DFT results

| compound | space group | system | method | remark | result | experiment |
|---|---|---|---|---|---|---|
| orthorhombic Al<sub>3</sub>N<sub>2</sub>P | Amm2, orthorhombic | - | r2SCAN+D3(BJ) | - | effective mass of electrons 0.26 m₀ | - |
| tetragonal CaB<sub>12</sub>Si | P4/mmm, tetragonal | - | SevenNet-l3i5 (machine-learned potential) | - | heat of formation 0.0 eV/atom | - |
| tetragonal Cd<sub>7</sub>Ge | P4/mmm, tetragonal | - | SCAN | - | near-Fermi-level density of states (DOS, window half-width ≈ 0.2 eV) 0.382 states/eV per atom | - |
| hexagonal YCrGe<sub>3</sub> | P6<sub>3</sub>/mmc, hexagonal | spins alternating (0001) planes | DFT-PBEsol | - | magnetic moment per atom 0.0 μB per atom | - |
| monoclinic LiMnO<sub>2</sub> | P2/c, monoclinic | +3% shear strain between [001] and [010] | DFT-PBE | doubtful: the differences between the cells may be largely numerical noise or rounding | directionally averaged hole effective mass (harmonic mean) 0.858 m₀ | - |
| trigonal CuZn<sub>3</sub>O<sub>4</sub> | P3m1, trigonal | - | BLYP | - | calculated band gap E<sub>g</sub> 0.0 eV | - |
| trigonal PbGeCO | P3m1, trigonal | - | AM05 | - | mean carrier speed at the Fermi energy 2.880 10⁵ m/s | - |
| monoclinic WMo<sub>3</sub> | C2/m, monoclinic | R-3m order | DFT-PBE | - | calculated band gap E<sub>g</sub> 0.0 eV | - |
| Fe<sub>2</sub>PCl | - | two-dimensional crystal, -1% uniaxial strain along a shortest lattice vector | LDA (VWN) | doubtful: the cells may differ in a second way, such as a distortion that only some of them made, so their differences needn't come from the stated change | magnetic moment per atom 1.0 μB per atom | - |
| AgNiAl3 | P3m1 | - | SevenNet-0 (machine-learned potential) | - | volume per atom 16 Å³ per atom | - |
| hexagonal SrInBi | P6<sub>3</sub>/mmc, hexagonal | - | DFT-PBE | - | near-Fermi-level density of states (DOS, window half-width ≈ 0.2 eV) 0.377 states/eV per atom | - |
| orthorhombic PdAuSn<sub>8</sub> | C222, orthorhombic | +1.6% biaxial strain in the (010) plane | vdW-DF-cx | - | near-Fermi-level density of states (DOS, window half-width ≈ 0.2 eV) 0.382 states/eV per atom | - |
| PdSc2SnO6 | P-6m2 | - | DFT-PBEsol | - | heat of formation -2.1 eV/atom | - |
| tetragonal Cu<sub>2</sub>InSn | P4/mmm, tetragonal | on the lattice of Ag2InSn | DFT-PBEsol | - | average nearest-neighbour interatomic distance 3.045 Å; average of the 12 shortest interatomic distances from the Cu site 3.061 Å | - |
| rhombohedral InGaZnO<sub>4</sub> | R3m, rhombohedral | - | SevenNet-l3i5 (machine-learned potential) | - | volume per atom 12 Å³ per atom | - |
| orthorhombic LaYAl<sub>2</sub>O<sub>6</sub> | Imm2, orthorhombic | - | DFT-PBE | - | lowest Γ-point phonon frequency excluding acoustic modes (imaginary reported as negative) 18.50 cm-1 | - |
| orthorhombic TiSiO<sub>4</sub> | Cmmm, orthorhombic | -1% uniaxial strain along [001] | DFT (LDA) | - | elastic strain energy 1.369 meV/atom; uniaxial stress σ (positive in tension) -4.974 GPa | - |
| trigonal ScFeAl<sub>2</sub>O<sub>6</sub> | P-3m1, trigonal | - | DFT-PBE | not the ground state; doubtful: the gap is so narrow that the bands may be inverted | directionally averaged hole effective mass (harmonic mean) 2.608 m₀ | - |
| trigonal Cr<sub>3</sub>NiPb<sub>4</sub> | P-3m1, trigonal | - | DFT-r2SCAN | - | volume per atom 22 Å³ per atom | - |
| δ-AuSn | - | -2% uniaxial strain along [11-20] | DFT-r2SCAN | doubtful | elastic strain energy 0.538 meV/atom | - |
| MoWN2 | P3m1 | -1% biaxial strain in the (10-10) plane | DFT-PBE | - | c-axis length 22.72 Å; mass density 12.77 g/cm^3; average nearest-neighbour interatomic distance 2.167 Å; minimum first-shell coordination distance d<sub>min</sub> of N 2.160 Å; distance from nitrogen to the furthest atom in its first coordination sphere 2.192 Å; strain perpendicular to the (10-10) plane 0.739 % | - |
| trigonal MgZnO<sub>2</sub> | P3m1, trigonal | - | vdW-DF-cx | - | volume per atom 12 Å³ per atom | - |
| dhcp Au | - | - | DFT-PBEsol | - | mass density 19.24 g/cm^3; lattice parameter a 2.868 Å; c-axis length 9.546 Å | Au (Fm-3m): density = 19.3 g/cm³ (pure) |
| high quartz (SiO<sub>2</sub>) | - | -1.6% biaxial strain in the (0001) plane | DFT-PBEsol | without LO-TO splitting | maximum zone-center phonon frequency (no LO-TO splitting) 1195 cm-1 | unstrained SiO2 (rutile (stishovite), P42/mnm): highest zone-centre phonon = 967 cm⁻¹ (Raman scattering) |
| LiPd2FeO4 | C2/m | - | DFT-PBEsol | - | near-Fermi-level density of states (DOS, window half-width ≈ 0.2 eV) 0.429 states/eV per atom; spin polarisation near the Fermi level -19.04 %; largest single-site spin moment (m<sub>max</sub>) 1.910 Bohr magnetons | - |
| trigonal CoAg<sub>2</sub>Al | P3m1, trigonal | no spin | DFT (LDA) | doubtful: it includes the strain energy of another functional's geometry | total energy with respect to the ferromagnetically initialised solution -13.63 meV per Co atom | - |
| fcc Ir | - | - | DFT-PBEsol | - | near-Fermi-level density of states (DOS, window half-width ≈ 0.2 eV) 0.893 states/eV per atom; mean carrier speed at the Fermi energy 8.022 10⁵ m/s; G<sub>Hill</sub> 243.2 GPa; Young's modulus (Voigt–Reuss–Hill average) 604.5 GPa; elastic constant C<sub>11</sub> 646.6 GPa; elastic constant C<sub>12</sub> 264.0 GPa | shear modulus = 220.6 GPa, Young's modulus = 524 GPa (annealed), C11 = 580 GPa (fcc, 298 K), C12 = 242 GPa (single crystal, 300 K) |
| orthorhombic Ta<sub>2</sub>O<sub>5</sub> | Cmmm, orthorhombic | started as P2/m | DFT-PBEsol | - | total energy with respect to the Cmmm structure 0.00 meV/atom | - |
| trigonal HgZn<sub>3</sub>S<sub>2</sub>Te<sub>2</sub> | P3m1, trigonal | -1% biaxial strain in the (0001) plane | Stillinger-Weber (force field) | - | volume per atom 25 Å³ per atom | - |
| monoclinic InAl<sub>3</sub>O<sub>6</sub> | Cm, monoclinic | - | HSE06@PBE | - | calculated band gap E<sub>g</sub> 5.0 eV | - |
| LiSb | P4/mmm | - | vdW-DF | - | Debye temperature derived from elastic moduli 182.9 K | - |
| rock salt ZrN | - | - | DFT-PBEsol | - | elastic constant C<sub>44</sub> 121.0 GPa; Poisson's ratio from the Hill-averaged bulk and shear moduli 0.253; polycrystalline longitudinal sound velocity 8.078 km s⁻¹; speed of sound (shear waves, polycrystal) 4.644 km s⁻¹; Debye temperature derived from elastic moduli 674.3 K | C44 = 138 GPa (295 K, neutron scattering), Poisson's ratio = 0.25, Debye temperature = 515 K (calorimetric) |